| formula | symmetry | case | functional | remark | result | measured |
|---|---|---|---|---|---|---|
| CuBr2 | #205 | - | HSE06 hybrid DFT | doubtful | largest spin moment on one atom 0.392 μB | CuBr2 (C2/m): ordered moment 0.39 μB (for Cu, 1.8 K, neutron powder diffraction) |
| Cd3HgS4 | #38 | -1.5% (010) biaxial strain | DFT (PBEsol) | - | computed band gap 0.68 eV | - |
| GdAgOS | #129 | lattice parameters set to GdAgOSe values | r2SCAN meta-GGA | - | hole mass (harmonic mean over directions) 0.654 m_e; largest spin moment on one atom 6.926 μB | - |
| CaAs | P-62m | +1% uniaxial strain along [0001] | DFT (PBEsol) | - | density of states within about 0.4 eV of the Fermi level 0.156 states/eV per atom; energy relative to the unstrained cell 0.716 meV/atom; uniaxial stress, positive in tension 0.860 GPa | - |
| CsAgAu2Se2 | #2 | - | HSE06 hybrid DFT | - | volume 34.9 Å³ per atom | - |
| BaAgSeF | P4/nmm | - | HSE06 hybrid DFT | - | computed smallest direct gap 2.417 eV; hole mass (harmonic mean over directions) 0.658 m_e | - |
| Pb3Nb2O8 | #166 | - | DFT-LDA | - | mean electron mass 1.69 electron masses | - |
| chalcopyrite AgGaS2 | #122 | +3% strain along [100], no Poisson relaxation | DFT (PBEsol) | - | energy relative to the unstrained cell 5.029 meV/atom; uniaxial stress, positive in tension 2.702 GPa | - |